## VMo4Ir5 (P4/mmm)
PBEsol results
bulk modulus B: 331 GPa

## InAlS<sub>3</sub>, Se<sub>S</sub> center (site 1 of 3) in a sheet, 1/24 substitution
r²SCAN results
lattice constant a: 3.773 angstrom
b: 6.187 angstrom
thickness between the outermost atoms: 7.140 angstrom
mean dopant–nearest-neighbour distance: 2.352 angstrom
relative change in area per atom: 0.479 %

## alpha-Cr, Lu<sub>Cr</sub> center, 1/32 substitution
PBEsol results
substitutional energy: 2.6 eV

## hexagonal CaAu<sub>6</sub>Zn<sub>6</sub> (P6/mmm)
PBEsol results
lattice constant a: 5.228 angstrom
lattice parameter c: 8.944 angstrom

## tetragonal La<sub>2</sub>Sc<sub>4</sub>Ge<sub>3</sub>O<sub>2</sub> (I4/mmm)
r2SCAN+rVV10 results
near-Fermi-level density of states (DOS, window half-width ≈ 0.4 eV): 0.558 states/eV per atom

## orthorhombic PdAu<sub>3</sub>In (Cmcm)
r²SCAN results
near-Fermi-level density of states (DOS, window half-width ≈ 0.2 eV): 0.297 states/eV per atom

## monoclinic PtPdNi<sub>2</sub>Si<sub>3</sub>Ge (Pm)
MACE-MPA-0 (machine-learned potential) results
Hill shear modulus: 67.06 GPa
Young's modulus (Voigt–Reuss–Hill average): 176.1 GPa
highest zone-center phonon frequency of the computed cell: 373.1 1/cm
energy relative to the composition-weighted average of PtPdNi<sub>2</sub>Ge<sub>4</sub> and PtPdNi<sub>2</sub>Si<sub>4</sub> in their Pm forms: -2.518 meV per atom
Poisson's ratio (Voigt–Reuss–Hill average): 0.313
longitudinal sound velocity v<sub>l</sub> (polycrystalline): 5.352 km/s

## monoclinic LaLuO<sub>3</sub> (C2/m)
r²SCAN results
remark: doubtful: the cell and its end members may not have kept one structure
energy relative to the composition-weighted average of Lu<sub>2</sub>O<sub>3</sub> and La<sub>2</sub>O<sub>3</sub> in their P-3m1 forms: 45.95 meV per atom

## Sc2Fe3Cu (P63/mmc), (10-10) surface, 4.2 Å film
PBEsol results
near-Fermi-level density of states (DOS, window half-width ≈ 0.2 eV): 1.211 states/eV per atom
spin polarization near the Fermi level: -42.53 %
largest on-site spin moment: 2.340 μ_B

## orthorhombic Sc<sub>5</sub>Ga<sub>2</sub>Te (Fmmm), Al<sub>Ga</sub> center, 1/8 substitution
PBEsol results
lattice constant a: 10.48 angstrom
b: 10.42 angstrom
lattice parameter c: 12.16 angstrom
avg. dopant–NN distance (9 neighbors): 2.837 angstrom
atomic volume change ΔΩ/Ω<sub>0</sub>: 0.224 %

## triclinic TiTaNb<sub>3</sub> (P-1), v<sub>Ti</sub><sup>×</sup> center, pure-element reservoirs, 30-atom supercell
r2SCAN+SOC results
remark: doubtful: it includes the strain energy of another functional's geometry
defect formation energy: 3.0 eV

## Ti2VSi3 (Amm2), (010) surface, 5.6 Å film
PBEsol results
near-Fermi-level density of states (DOS, window half-width ≈ 0.2 eV): 0.780 states/eV per atom

## rock-salt MgSe (Fm-3m), P substituting for Mg, 1 in 16
GW (G₀W₀@HSE06) results
calculated gap between the highest occupied and lowest unoccupied levels: 1.480 eV

## cubic PuSb (Fm-3m)
PBEsol+SOC results
near-Fermi-level density of states (DOS, window half-width ≈ 0.2 eV): 3.462 states/eV per atom
largest on-site spin moment: 4.618 μ_B
max. abs. orbital moment on a single atom: 2.995 μ_B
measured: ordered moment = 0.75 μB (for Pu, at a low temperature, by neutron diffraction, on a single crystal)

## triclinic CaAsP<sub>2</sub> (P-1)
OFR2 results
ΔH<sub>f</sub>: -0.6 eV per atom

## SnP2 (Pa-3)
SG4 results
calculated band gap: 0.0 eV

## AlB2-type TaB<sub>2</sub> (P6/mmm), Hf<sub>Ta</sub> center, 1/8 substitution
PET-OMat-S (machine-learned potential) results
substitutional energy: -1.3 eV

## hexagonal Ca<sub>5</sub>Ir<sub>3</sub>O<sub>12</sub> (P-62m), Hf<sub>Ir</sub> center, 1/6 substitution
r²SCAN results
lattice constant a: 9.440 angstrom
lattice parameter c: 3.212 angstrom
avg. dopant–NN distance (6 neighbors): 2.085 angstrom
atomic volume change ΔΩ/Ω<sub>0</sub>: 0.976 %

## trigonal Ca<sub>3</sub>AuSn<sub>3</sub>Ge<sub>2</sub> (P31m)
SCAN results
near-Fermi-level density of states (DOS, window half-width ≈ 0.4 eV): 0.374 states/eV per atom

## orthorhombic Ag<sub>2</sub>ZnSnS<sub>4</sub> (Pmc2<sub>1</sub>)
r2SCAN+SOC results
calculated band gap: 0.5 eV

## orthorhombic BaAu<sub>2</sub>GaGe (Cmme)
SG4 results
near-Fermi-level density of states (DOS, window half-width ≈ 0.4 eV): 0.504 states/eV per atom

## tetragonal Ba<sub>2</sub>CrO<sub>3</sub>F (P4/nmm), (100) facet, t<sub>film</sub> = 5.9 Å
r2SCAN+rVV10 results
largest on-site spin moment: 2.450 μ_B

## trigonal Mg<sub>2</sub>Y<sub>3</sub>Al (P-3m1), Au<sub>Mg</sub> center, 1/12 substitution
r2SCAN+D3(BJ)-ATM results
near-Fermi-level density of states (DOS, window half-width ≈ 0.4 eV): 0.762 states/eV per atom

## monoclinic Ta<sub>5</sub>Pt (C2/m), (100) facet, t<sub>film</sub> = 4.8 Å
r2SCAN+SOC results
remark: doubtful: it includes the strain energy of another functional's geometry
γ<sub>surf</sub>: 3.5 J m⁻²

## PtAg5 (P4/mmm), neutral Ag vacancy (site 2 of 3), 24-atom cell
LDA results
near-Fermi-level density of states (DOS, window half-width ≈ 0.4 eV): 0.394 states/eV per atom

## orthorhombic PtZn<sub>3</sub> (Pmmn), Co<sub>Pt</sub> center, 1/8 substitution
PBEsol results
near-Fermi-level density of states (DOS, window half-width ≈ 0.4 eV): 0.312 states/eV per atom

## monoclinic CuSnS<sub>3</sub> (P2<sub>1</sub>/m)
rev-vdW-DF2 results
volume per atom: 22 Å³/atom

## In7PAs4Sb2 (P1), neutral P-on-As antisite (site 3 of 4), 28-atom cell
r²SCAN results
mean radial shift ⟨Δr⟩ of the defect's first neighbours (negative if inward): -0.060 angstrom
largest displacement magnitude among host-lattice atoms: 0.066 angstrom

## trigonal Bi<sub>2</sub>Sb<sub>4</sub>Se<sub>3</sub>Te<sub>6</sub> (P3m1), Ti<sub>Bi</sub> center (next to 6 Te), 1/6 substitution
r2SCAN+rVV10 results
substitutional energy: -1.2 eV

## Ga4BAs4Sb (R3m), (11-20) surface, 5.9 Å film
HISS results
calculated band gap: 0.9 eV

## orthorhombic BeGeN<sub>2</sub> (Pna2<sub>1</sub>), (100) facet, t<sub>film</sub> = 5.1 Å
PBEsol results
E<sub>vac</sub> − E<sub>CBM</sub>: 3.6 eV

## monoclinic Fe<sub>4</sub>Co<sub>5</sub>Ni<sub>7</sub> (P2/m), Cr<sub>Fe</sub> center (site 4 of 4), 1/8 substitution
r²SCAN results
substitutional energy: 0.9 eV